As2Cl2NbV (P2/m), (010) in-plane biaxial strain of +3%, no out-of-plane cell relaxation by PBEsol => mean distance to the closest neighbouring atom 2.470 Å, shortest bond length from Cl to its first coordination sphere 2.398 Å, maximum first-shell Cl–neighbour separation r_max 2.510 Å
AlGaGd2O6 (C2/m) by PBEsol => max. atomic spin moment ms 6.778 μB
N6Ti5Zr (C2/m), uniaxial strain ∥ [100]: +1.5%, transverse dimensions constant by MS2 => calculated energy band gap 0.00 eV
Al4C2Ge (R3m), at 8 GPa by PET-OMat-S (machine-learned potential) => mean atomic volume 13.4 A^3/atom
CdMgTe2 (P3m1) by LDA => mean atomic volume 33.4 A^3/atom
C4Cr3Hf3 (P3m1) by r2SCAN => mean atomic volume 12.9 A^3/atom
Br6PbRb2Sr (P21/c) by r2SCANh => calculated energy band gap 3.57 eV
TiTa2NbO8 (Cmmm) by vdW-DF-cx (remark: doubtful: it includes the strain energy of another functional's geometry) => formation energy per atom -2.86 eV/atom
As3In4P (R3m) by GFN1-xTB (tight binding) => K0 56 GPa
pyrite-type OsS2 (Pa-3) by r2SCAN => G_VRH 151.7 GPa, aggregate Young's modulus Y (VRH) 366.6 GPa, C11 491.6 GPa, C12 68.69 GPa, C44 121.1 GPa, νH 0.209
GeSb2SeTe3, two-dimensional crystal by PBEsol (remark: doubtful) => electron affinity 4.51 eV
AlBi2O6Ti (R3) by MACE-MPA-0 (machine-learned potential) => G_VRH 42.57 GPa, aggregate Young's modulus Y (VRH) 113.6 GPa, C11 210.3 GPa, C12 121.5 GPa, C13 63.24 GPa, C33 148.2 GPa
BaCoSO (Cmcm), -2% biaxial strain in the (100) plane by PBEsol+U => net spin moment 0.75 μ_B/atom
SeTe3Zn4 (P-4m2) by rVV10 (remark: doubtful: it includes the strain energy of another functional's geometry) => formation energy per atom -0.45 eV/atom
O4TiV (P-421m) by PBEsol => formation energy per atom -2.71 eV/atom
Co8Mo2NiTa (Pmm2) by PBE => net spin moment 0.20 μ_B/atom
BaO6SrTi2 (Fm-3m), +1.2% (001) biaxial strain by PBEsol => density ρ 5.574 g/cc, mean distance to the closest neighbouring atom 2.137 Å, shortest bond length from Ba to its first coordination sphere 2.791 Å, maximum first-shell Ba–neighbour separation r_max 2.818 Å, perpendicular strain ε⊥ along the (001) normal -0.761 %
GeRu4Si (P-6m2), at 2 GPa by PBEsol (remark: doubtful) => net spin moment 0.16 μ_B/atom
hcp Mg (P63/mmc) by PBEsol (remark: doubtful) => density of states within about 0.2 eV of the Fermi energy 0.382 states/eV per atom
MoTe4W, two-dimensional crystal by PBE => density of states within about 0.2 eV of the Fermi energy 0.175 states/eV per atom
fluorite-type SrCl2 (Fm-3m) by PBEsol => total (electronic + ionic) dielectric constant 7.8 [expt.: static permittivity = 9.19 (298 K)]
Cd2S7SeZn6 (P3m1) by PBEsol => mh* (harmonic average over directions) 0.505 m0
CuFeO6Zr2 (R3) by r2SCAN+rVV10 => net spin moment 0.50 μ_B/atom
Lu2O7Si2 (C2/m) by PBE (remark: doubtful) => a-axis lattice constant 6.808 Å, b lattice parameter 8.929 Å, average Lu-site bond length (6 nearest neighbors) 2.245 Å [expt.: a = 6.762, b = 8.835, c = 4.711 Å (293 K, X-ray diffraction, on the paper's own axes)]
L12 Pd3Ti by EAM (force field) => mean atomic volume 15.7 A^3/atom [expt.: volume = 13.94 Å³/atom (diffraction)]
beta-AlGaO3, ε_[010] = -3%, uniaxial by PBE => mh* (harmonic average over directions) 3.711 m0, strain energy Es 9.052 meV/atom, uniaxial stress σ (positive in tension) -9.379 GPa
B1 CHf by PBEsol => mean atomic volume 12.2 A^3/atom
BaO6SrZr2 (P4/mmm), -1.5% (001) biaxial strain by PET-MAD-S 1.6 (machine-learned potential) => strain energy Es 7.739 meV/atom, avg. in-plane stress (+ = tension) -5.886 GPa
AlB5N6 (Cm), -1.2% biaxial strain in the (100) plane by GFN1-xTB (tight binding) => strain energy Es 4.309 meV/atom, avg. in-plane stress (+ = tension) -8.749 GPa
perovskite F3MnRb (Pm-3m), -4.5% (001) biaxial strain by BLYP+U => net spin moment 0.00 μ_B/atom
C4Ge3Sn (R-3m) by PBE => formation energy per atom 0.63 eV/atom
AlIn2N3 (P-3m1), at the lattice parameters of AlSc2N3 by PBE => lowest zone-center optical phonon frequency (negative if imaginary) 130.2 1/cm